DFT results

[r²SCAN+rVV10] MnNiSn4 (space group I4/mcm): magnetic moment = 0.00 μB per atom
[RPBE] Cd1 Cs1 Te3 Y1 (space group #160), compare: structure: V0 (RPBE) = 40.96 Å3/atom, formation energy computed using the RPBE functional = -1.077 eV/atom
[r2SCAN meta-GGA] Al1 Mn3 N1 (space group #221): mean atomic volume = 12.2 Å3/atom
[r2SCAN meta-GGA] Ba4 O11 Sr2 Ta2 (space group #8): mean atomic volume = 17.2 Å3/atom
[r²SCAN+U] Cs1 F6 Ni1 Y1 (space group #216): bulk modulus = 79 GPa
[r2SCAN meta-GGA] Co1 La2 O6 Zn1 (space group #148): crystal density = 7.15 g/cc, cohesive energy per atom = 5.69 eV/atom
[r²SCAN+rVV10] Cl4 Hg1 Li1 Rb1 (space group #82): magnetic moment = 0.00 μB per atom
[r²SCAN+U+rVV10] Mn1 O2 Rb1 (space group #12): energy gain of the FM state over the most stable alternative spin configuration = -38.2 meV per magnetic atom
[r²SCAN+U] Ca2 Co1 O4 (space group #227): mean atomic volume = 13.2 Å3/atom
[a learned potential, harmonic, on a structure that the potential relaxed and DFT didn't] Br6 Ca2 Sr1 (space group #60): minimum optical mode frequency at Γ from a machine-learning force field (MLFF, imaginary modes negative) = 20 cm⁻¹, MLIP highest zone-center phonon frequency without the non-analytical correction = 254 cm⁻¹, MLIP-predicted frequency of the softest cell-doubling mode (negative for an unstable mode) = 13 cm⁻¹, largest imaginary phonon frequency from a machine-learning potential (given as negative, 0 if none) = 0 cm⁻¹, highest phonon wavenumber calculated with a machine-learning force field = 258 cm⁻¹, average vibrational frequency calculated with a machine-learned force field = 113 cm⁻¹
[DFT (PBEsol)] Ba1 Mg2 Sb2 (space group #139), compare: structure: electronic band gap from the PBE functional revised for solids (PBEsol) = 0.22 eV
[r²SCAN fit to orders, Monte Carlo] Ge1 Ir1 Li2 O6 (space group #34), transition: Néel: T_N (fit to magnetic configurations) = 173 K
[r2SCAN meta-GGA] Cr2 Cu1 O4 (space group #109): max. atomic moment = 2.30 μ_B, magnetization = 0.00 T [expt.: Cr2 Cu1 O4 (Fddd): ordered moment = 2.61 μB (for Cr, 2 K, neutron powder diffraction); Cr2 Cu1 O4 (spinel): saturation moment per atom = 0.103 μB (4 K)]
[DFT (PBE)] Ce2 N1 Sn2 Ti2 (space group #139): mean atomic volume = 21.6 Å3/atom
[r²SCAN+rVV10] Cd3 I3 Sb1 (space group #25): magnetic moment = 0.00 μB per atom
[r2SCAN meta-GGA] K3FeO4 (space group I-42m) (remark: the crystal is unstable): energy required to liberate one O₂ molecule = 0.93 eV per molecule
[DFT (PBEsol)] ordered LaSb₀.₅As₀.₅ (space group #166), compare: mixture: volume V from the PBE functional revised for solids (PBEsol) = 30.94 Å3/atom, E_f (PBEsol) = -1.383 eV/atom
[r²SCAN+rVV10 fit to orders, Monte Carlo] Fe1 Mn2 O6 Sb1 (space group #146), transition: Curie: Curie temperature from energy mapping = 492 K
[r2SCAN meta-GGA] Mn1 N2 Na2 (space group #72): formation energy per atom = -0.38 eV/atom
[r²SCAN+rVV10] F6 Pt1 Rb2 (space group #164): bulk modulus = 36 GPa
[r²SCAN+rVV10] calomel (HgCl): magnetic moment = 0.00 μB per atom
[r²SCAN+U+rVV10] AgMnSbBr6 (space group Pnn2): max. atomic moment = 4.55 μ_B, magnetization = 0.00 T, energy gain of the FM state over the most stable alternative spin configuration = -3 meV per magnetic atom
[r2SCAN meta-GGA] Al2 Ca1 Si2 (space group #164): crystal density = 2.37 g/cc, cohesive energy per atom = 4.08 eV/atom, total DOS at the Fermi energy = 0.09 per eV per atom
[r2SCAN meta-GGA] Ca1 Cu1 Ga1 (space group #62): formation energy per atom = -0.38 eV/atom